First-principles data

Zn3S2Te [P3m1] was studied in PET-OMat-S+D3(BJ) (machine-learned potential), where its V/N equals 22.2 Å³/atom.

AlHfC2 [P4/mmm] (-2.4% uniaxial deformation along [001]) was studied in GGA-PBEsol (remark: without LO-TO splitting), where its highest phonon wavenumber at q = 0 (without LO–TO splitting) equals 717 cm^-1.

Mg3BN3 [P4/mmm] (8 GPa) was studied in r²SCAN, where its V/N equals 10.0 Å³/atom. Experiment gives Mg3BN3 (P63/mmc) at ambient pressure a volume of 12.46 Å³/atom (diffraction).

Within rVV10, In2SSeTe [P21/m] (on the lattice of Sb2SSeTe) is found to have a theoretical bandgap energy of 0.23 eV.

CuNi7 [Fm-3m] (lattice fixed to that of Ni7Ag) was studied in PBEsol+SOC, where its D(E) averaged from about 0.2 eV below to about 0.2 eV above EF equals 1.516 states/eV per atom, its maximum local spin moment equals 0.610 μ_B and its largest magnitude of the atomic orbital moment μL equals 0.055 μ_B.

Within DD-RSH-CAM+SOC, Zn4SnSiO8 [I-4] is found to have a theoretical bandgap energy of 5.46 eV.

1T-NbSe2 (+1.5% uniaxial deformation along [1-100]) was studied in rVV10, where its D(E) averaged from about 0.2 eV below to about 0.2 eV above EF equals 0.665 states/eV per atom, its average Fermi velocity equals 4.129 10⁵ m/s, its strain energy per atom equals 1.546 meV per atom and its longitudinal stress in uniaxial tension (+) or compression (−) equals 1.449 GPa.

HfS3 [P2_1/m] (+2% uniaxial deformation along [100]) was studied in rVV10, where its V/N equals 21.3 Å³/atom.

SbRuO3 [R3c] was studied in HSE (remark: doubtful: it relaxed to a cell whose proportions differ from the given one's by over 8%), where its V/N equals 12.2 Å³/atom.

rock-salt CdS [Fm-3m] (+4.5% uniaxial deformation along [001]) was studied in r²SCAN (remark: without LO-TO splitting), where its highest phonon wavenumber at q = 0 (without LO–TO splitting) equals 163 cm^-1. As measured, CdS (F-43m) has a highest zone-centre phonon of 246 cm⁻¹ (film, 4.1 nm, 100 K, in situ resonant Raman).

Within GGA-PBEsol, AlIn3N2Sb2 [Pm] is found to have a theoretical bandgap energy of 0.00 eV.

Mg2B [R-3m] was studied in r²SCAN, where its lattice parameter along the a axis equals 3.146 Å, its lattice parameter c equals 33.19 Å, its density equals 2.081 g/cm3 and its average nearest-neighbour interatomic distance equals 2.467 Å.